When CeSi (space group Pnma) is calculated with DFT-LDA, the volume per atom is 21.8 Å³/atom. Experiment gives it a volume of 24.42 Å³/atom (diffraction). When tetragonal V₅Si₃ is calculated with PET-OMat (a learned potential that was trained on PBE), at its own relaxed structure and not DFT's, the volume per atom is 13.1 Å³/atom. In the lab, it shows a volume of 13.21 Å³/atom (diffraction). We ran vdW-DF3-opt2 on rock-salt KH and found that its volume per atom is 21.9 Å³/atom. As measured, it has a volume of 23.15 Å³/atom (diffraction). We ran LAK on Na3AlF6 (space group P21/c) and found that its volume per atom is 11.3 Å³/atom. Experiment gives it a volume of 11.74 Å³/atom (diffraction). When W₅B₂₁ (space group P6₃/m) is calculated with SCAN, the volume per atom is 8.4 Å³/atom. We ran BLYP on Rb₂CuCl₄ (space group Cmce) and found that its volume per atom is 32.7 Å³/atom. As measured, it has a volume of 28.70 Å³/atom (diffraction). When KI (space group Fm-3m) is calculated with vdW-DF2, the volume per atom is 45.9 Å³/atom. Measurements on KI (Fm-3m) find a volume of 43.78 Å³/atom (diffraction). We ran rVV10 on cubic perovskite RbCaF₃ and found that its volume per atom is 17.8 Å³/atom. In experiments on it, the volume is 17.56 Å³/atom (diffraction). When AgCd2GaS4 (space group Pmn21) is calculated with vdW-DF-cx, the volume per atom is 23.1 Å³/atom. Measurements on it find a volume of 23.30 Å³/atom (293 K, diffraction). When K₃SmAs₂S₈ (space group C2/c) is calculated with PBE0, the volume per atom is 29.1 Å³/atom. In experiments on K3SmAs2S8 (C2/c), the volume is 27.49 Å³/atom (220 K, diffraction). When ZrGeTe₄ (space group Cmc2₁) is calculated with rVV10, the volume per atom is 31.1 Å³/atom. As measured, it has a volume of 29.04 Å³/atom (150 K, diffraction). When cubic Nb₃Sn is calculated with MACE-MPA-0 (a learned potential that was trained on PBE), at its own relaxed structure and not DFT's, the volume per atom is 19.0 Å³/atom. In the lab, it shows a volume of 18.64 Å³/atom (diffraction). When Ni₂TiIn (space group Fm3̄m) is calculated with DFT (PBE), the volume per atom is 14.4 Å³/atom. We ran r2SCAN0 on Cd2SnO4 (space group Pbam) and found that its volume per atom is 12.4 Å³/atom. Measurements on Cd2SnO4 (Pbam) find a volume of 12.51 Å³/atom (diffraction). We ran PBE0 on Y₃Ga₅O₁₂ (space group Ia3̄d) and found that its volume per atom is 11.6 Å³/atom. In experiments on Y3Ga5O12 (Ia-3d), the volume is 11.55 Å³/atom (diffraction). When YRh2 (space group Fd-3m) is calculated with rev-vdW-DF2, the volume per atom is 17.6 Å³/atom. Experimentally, it has a volume of 17.56 Å³/atom (diffraction). When orthorhombic LaScO₃ is calculated with vdW-DF3-opt2, the volume per atom is 13.2 Å³/atom. Measurements on LaScO3 (Pnma) find a volume of 13.31 Å³/atom (diffraction). When ThOTe (space group P4/nmm) is calculated with PBE0 (remark: it relaxed far from the starting structure), the volume per atom is 24.3 Å³/atom. Measurements on it find a volume of 21.47 Å³/atom (diffraction). When scheelite-type PbWO4 (space group I41/a) is calculated with r2SCAN+rVV10, the volume per atom is 14.8 Å³/atom. Experimentally, PbWO4 (I41/a) has a volume of 14.81 Å³/atom (290 K, diffraction). When tolbachite (CuCl2) (space group C2/m) is calculated with optB86b-vdW, the volume per atom is 21.5 Å³/atom. Experiment gives it a volume of 21.92 Å³/atom (diffraction). When La₄Cu₆MnS₁₀ (space group P1̄) is calculated with DFT (PBE), the volume per atom is 19.5 Å³/atom. Experiment gives it a volume of 19.36 Å³/atom (diffraction). We ran r2SCAN meta-GGA on NaCl-type SmS (4f electrons not frozen in the core) and found that its volume per atom is 24.9 Å³/atom. In the lab, it shows a volume of 23.15 Å³/atom (diffraction). When γ-CuI is calculated with PBE0, the volume per atom is 28.2 Å³/atom. Experiment gives it a volume of 27.74 Å³/atom (diffraction). When body-centered cubic Nb is calculated with rVV10, the volume per atom is 18.6 Å³/atom. Experiment gives it a volume of 18.56 Å³/atom (diffraction). When K₂ReH₉ (space group P6̄2m) is calculated with BEEF-vdW, the volume per atom is 12.6 Å³/atom. When it is measured, the volume is 12.23 Å³/atom (diffraction). We ran PBE+D3 on karrooite (MgTi2O5) (space group Cmcm) and found that its volume per atom is 11.4 Å³/atom. As measured, it has a volume of 11.37 Å³/atom (diffraction). When KSbSe₂ (space group P1̄) is calculated with B3LYP, the volume per atom is 36.0 Å³/atom. In the lab, KSbSe2 (P-1) shows a volume of 30.48 Å³/atom (diffraction). When cubic Laves phase ZrMo₂ is calculated with B3LYP, the volume per atom is 18.6 Å³/atom. Experimentally, it has a volume of 18.15 Å³/atom (diffraction). When antifluorite Mg2Ge (space group Fm-3m) is calculated with HSE06 hybrid DFT, the volume per atom is 21.6 Å³/atom. When monoclinic Ag₃VO₄ is calculated with RPBE, the volume per atom is 17.9 Å³/atom. Experimentally, it has a volume of 14.55 Å³/atom (153 K, diffraction). We ran revPBE+D3 on zircon-type ScPO₄ and found that its volume per atom is 10.5 Å³/atom. In the lab, ScPO4 (I41/amd) shows a volume of 10.43 Å³/atom (diffraction). We ran LAK on K2Sn2S5 (space group C2/c) and found that its volume per atom is 27.1 Å³/atom.